BEEF-vdW predicts that IrNiAg₂Al₆ in #38 has a theoretical bandgap energy of 0.00 eV.
SevenNet-l3i5 (machine-learned potential) predicts that LiYbAg₂Sb₂ in #164 (+1.5% biaxial strain parallel to (0001)) has a strain energy of 2.755 meV per atom and a half-trace of the in-plane stress tensor (compression negative) of 1.252 GPa.
DFT-HSE06 gives Na₂Se in #224 a cell volume per atom of 40.8 Å³/atom. In the lab, Na2Se (Fm-3m) shows a volume of 26.31 Å³/atom (diffraction).
SevenNet-0 (machine-learned potential) predicts that Pd6AuCu2Sn3 in Pmmm has a lowest optical phonon frequency at Γ (imaginary shown as negative) of 27.01 cm-1.
HISS predicts that CeIrSn₃ in #107 (keeping the CeIrGe₃ lattice) has a theoretical bandgap energy of 0.00 eV.
DFT-r2SCAN predicts that PbSnZnSe₃ in #107 has a lattice constant a of 4.249 angstrom, a cell parameter along the c axis of 17.45 angstrom, a ρ_calc of 6.622 g/cm^3 and an average nearest-neighbor distance of 2.594 angstrom.
DFT-PBEsol gives D03 Mn₃Si (-0.5% biaxial strain parallel to (001)) (remark: doubtful) a DOS near E_F (about ±0.2 eV) of 0.999 states/eV per atom, an avg. Fermi velocity v_F of 1.793 10⁵ m/s, a spin polarization near the Fermi level of 71.97 %, a largest atomic spin magnetic moment of 2.213 Bohr magnetons, a strain energy of 0.585 meV per atom and a half-trace of the in-plane stress tensor (compression negative) of -1.493 GPa. In the lab, unstrained Mn3Si (DO3, Fm-3m) shows an ordered moment of 0.19 μB (for Mn, A,C site).
MACE-MPA-0 (machine-learned potential) gives PdCu₄In in #216 a K_0 of 114 GPa.
DFT-HSE06 predicts that Na₄K₂I₅Cl in #12 (keeping the Na₄Ag₂I₅Cl lattice) has an average nearest-neighbor distance of 2.991 angstrom and a mean K-site bond distance (CN = 5) of 3.230 angstrom.
N12 gives SrZnBiF in P4/nmm (+1.5% biaxial strain in the (001) plane, other dimensions held) a strain energy of 2.786 meV per atom and a half-trace of the in-plane stress tensor (compression negative) of 1.603 GPa.
DFT-HSE06 predicts that HfV2N2 in Immm has a Debye temperature derived from elastic moduli of 575.2 K.
HSE06+D3(BJ) gives C₁₇H₂₂B₁₀ in #2 a theoretical bandgap energy of 2.66 eV.